Simulation summary

RbLi2Bi [Fm-3m, No. 225] by LDA => calculated direct band gap 0.766 eV
Hf3ZrCN3 [P4/mmm, No. 123] by BEEF-vdW => volume 12.1 A^3/atom
B2Al4P5As [P3m1] by r2SCAN (remark: doubtful) => effective mass of electrons 0.21 m₀
HfTaAg [P4/nmm] by r2SCAN => density of states within about 0.2 eV of the Fermi energy 0.803 states/eV per atom, Drude plasma energy ħω_p averaged over directions 4.684 eV, ħω_p,ab 5.119 eV, intraband plasma energy for polarisation parallel to the c axis 3.661 eV, ⟨ρλ⟩ (orientational average) 10.30 10⁻¹⁶ Ω m², bulk resistivity × MFP, basal plane 8.490 10⁻¹⁶ Ω m²
RbLi2BiCl6 [R-3] by PET-OMat-S (machine-learned potential) => E_form -1.71 eV per atom
In2GeS [I-42d, No. 122] by PBEsol (remark: without LO-TO splitting) => highest phonon wavenumber at q = 0 (without LO–TO splitting) 242 cm-1
CsPbI3 [I4/mcm, No. 140] by PET-OMAD-S (machine-learned potential) => volume 46.8 A^3/atom; vs measured: CsPbI3 (Pnma): volume = 47.46 Å³/atom (295 K, diffraction)
YInGa [P3m1, No. 156] by HSE06 (remark: doubtful: it relaxed to a cell whose proportions differ from the given one's by over 8%; without LO-TO splitting) => highest phonon wavenumber at q = 0 (without LO–TO splitting) 206 cm-1
Ge3Si7 [I-4m2, No. 119] by B3PW91 => calculated energy band gap 1.48 eV; vs measured: Si0.70Ge0.30 (alloy, amorphous): optical gap = 1.5 eV (film, hydrogenated amorphous alloy)
YHgO6I [P312, No. 149] by r²SCAN+D3(BJ) (remark: without LO-TO splitting) => highest phonon wavenumber at q = 0 (without LO–TO splitting) 723 cm-1
ZnAl3 [P-6m2, No. 187] by PET-OMAD-S (machine-learned potential) => volume 15.9 A^3/atom
Nb2PtPd [P4/mmm, No. 123] by r²SCAN-L => density of states within about 0.2 eV of the Fermi energy 0.745 states/eV per atom